Simulation summary

Within r²SCANh, Y-CsI3Sn is found to have a lattice constant a of 10.590 Å, a lattice constant b of 4.769 Å and a lattice constant c of 17.936 Å. Experimentally, CsI3Sn (Pnma) has a = 10.35, b = 4.763, c = 17.684 Å (300 K, X-ray diffraction, on the paper's own axes).
Within optB86b-vdW, Au (space group Fm-3m) is found to have a lattice constant a of 4.121 Å. Experimentally, it has a = 4.08 Å (fcc).
fluorite-type F2Hg was studied in AM05, where its lattice constant a equals 5.564 Å. Measurements on it find a = 5.54 Å (fluorite type).
chalcopyrite CuGaTe2 was studied in optB88-vdW, where its lattice constant a equals 6.092 Å and its lattice constant c equals 12.162 Å. As measured, it has a = 6 Å (chalcopyrite, 300 K).
Within vdW-DF3-opt2, monoclinic Al2O4Sr is found to have a lattice constant a of 5.186 Å, a lattice constant b of 8.813 Å, a lattice constant c of 8.420 Å and a cell angle β of 93.60 degrees. In the lab, it shows a = 8.447, b = 8.816, c = 5.163 Å (diffraction, on the paper's own axes).
Cd2O7Re2 (space group Fd-3m) was studied in r²SCANh, where its lattice constant a equals 10.196 Å. Measurements on it find a = 10.226 Å (cubic pyrochlore, 300 K, powder X-ray diffraction).
Within vdW-DF-cx, Ag2Cs2S4Ti (space group P42/mcm) is found to have a lattice constant a of 5.958 Å and a lattice constant c of 13.547 Å. In the lab, it shows a = 6.024, c = 13.566 Å (153 K, diffraction).
La4Ni3O10 (space group Cmce) was studied in r²SCAN+rVV10, where its lattice constant a equals 5.390 Å, its lattice constant b equals 27.774 Å and its lattice constant c equals 5.475 Å. As measured, it has a = 5.413, b = 27.96, c = 5.462 Å (diffraction, on the paper's own axes).
Within r²SCANh, fayalite (Fe2O4Si) is found to have a lattice constant a of 10.422 Å, a lattice constant b of 6.058 Å and a lattice constant c of 4.810 Å. In the lab, Fe2O4Si (Pnma) shows a = 10.479 Å (300 K, time-of-flight neutron powder diffraction, on the paper's own axes).
Within PBE0, NaCl-type BaTe is found to have a lattice constant a of 7.046 Å. Experiment gives BaTe (Fm-3m) a = 7 Å (cF8).
dolomite C2CaMgO6 was studied in rVV10, where its lattice constant a equals 4.846 Å and its lattice constant c equals 15.966 Å. Experiment gives it a = 4.842, c = 15.95 Å (dolomite).
α-CV2 was studied in revPBE, where its lattice constant a equals 4.568 Å, its lattice constant b equals 5.756 Å and its lattice constant c equals 5.051 Å. Experiment gives CV2 (Pbcn) a = 4.57, b = 5.742, c = 5.026 Å (diffraction, on the paper's own axes).